rVV10 run on triclinic C₆H₁₈N₈O₆S₂ in P1̄, triclinic, (001) biaxial strain, ε = -3.6% finished: volume = 8.7 Å³/atom [measured: unstrained C6H18N8O6S2 (P-1): volume = 9.19 Å³/atom (100 K, diffraction)]